SnSrO3 in Cmcm, -0.8% strain applied along the [100] axis / PBEsol+D3 / atomic volume: 13 Å³/atom [observed: unstrained SnSrO3 (Pnma): volume = 13.13 Å³/atom (diffraction)]
ZnCa3O4 in Cmmm, -2.4% strain applied along the [001] axis / DFT-r2SCAN (remark: without LO-TO splitting) / ω_max(Γ): 535 cm-1
ordered Mg0.25Cd0.25Zn0.5S in P-42m, -2% isotropic strain within the (001) plane / DFT-PBEsol / calculated minimum direct band gap: 1.966 eV
MgAs2 in I4122 / DFT-HSE06 / calculated band gap Eg: 1.5 eV
Mn2IrIn in F-43m / DFT-HSE06 (remark: not the ground state) / bulk modulus B: 130 GPa
PbHgSn4S2Te4 in Cm / DFT-PBEsol / calculated minimum direct band gap: 0.512 eV
TiGaB in P-6m2, +1% biaxial strain in the (0001) plane / DFT-r2SCAN / atomic volume: 12 Å³/atom
TlK2Cl3 in Immm, +1% isotropic strain within the (100) plane / DFT-PBEsol / lowest Γ-point phonon frequency excluding acoustic modes (imaginary reported as negative): 46.04 cm-1
NiMgO2 in P4/mmm / DFT-PBEsol / net magnetization: 0.0 Bohr magnetons per atom
HfPbO3 in R3m, -2.25% isotropic strain within the (0001) plane / N12-SX / calculated minimum direct band gap: 4.304 eV [observed: unstrained HfPbO3 (perovskite, Pbam): band gap = 3.4 eV (optical measurement)]
NiSnO3 in R-3, -2.25% uniaxial strain along [11-20] / PET-OMat-S (machine-learned potential) (remark: without LO-TO splitting) / ω_max(Γ): 606 cm-1
Bi3SbSe4Te2 in Cm / HSE06+D3(BJ) / atomic volume: 28 Å³/atom
CsGeSbI6 in P312, at the lattice parameters of TlGeSbI6 / DFT-HSE06 / calculated band gap Eg: 2.8 eV
GaNiMn in I4mm / DFT-PBEsol / atomic volume: 12 Å³/atom
AgNiLa2 in P4/mmm / AM05 (remark: doubtful: it includes the strain energy of another functional's geometry) / formation energy per atom: -0.2 eV per atom
ordered HgS0.8Te0.2 in I-4m2 / DFT-r2SCAN / formation energy per atom: -0.2 eV per atom